Computed values

| compound | symmetry | case | method | remark | net magnetic moment μ [Bohr magnetons per atom] | experiment |
|---|---|---|---|---|---|---|
| TiVTaS₆ | P3m1 | - | HSE06+D3(BJ) | - | 0.11 | - |
| CrCo₃Ni | Cm | - | r²SCAN | doubtful | 0.60 | - |
| CoMoN₂ | P6₃mc | - | r²SCAN | - | 0.68 | - |
| Fe2CoZn | P4mm | - | TPSS | - | 1.64 | - |
| Mn₃FeNi₂ | P4/mmm | (110) biaxial strain, ε = -1.5% | vdW-DF-cx | doubtful: the cells may be in different spin or electronic states, so their differences needn't come from the stated change | 1.98 | - |
| Cu₂MnGeSe₃Te | Cm | - | PBEsol | - | 0.58 | - |
| TiCo2Ge | Fm-3m | +2% biaxial strain in the (110) plane, other dimensions held | r²SCAN | - | 0.50 | unstrained TiCo2Ge (Fm-3m): saturation moment per atom = 0.4975 μB (polycrystal, 2 K, SQUID-VSM saturation magnetization) |
| Na₂RuClBr₅ | I4mm | - | PBEsol+SOC | - | 0.22 | - |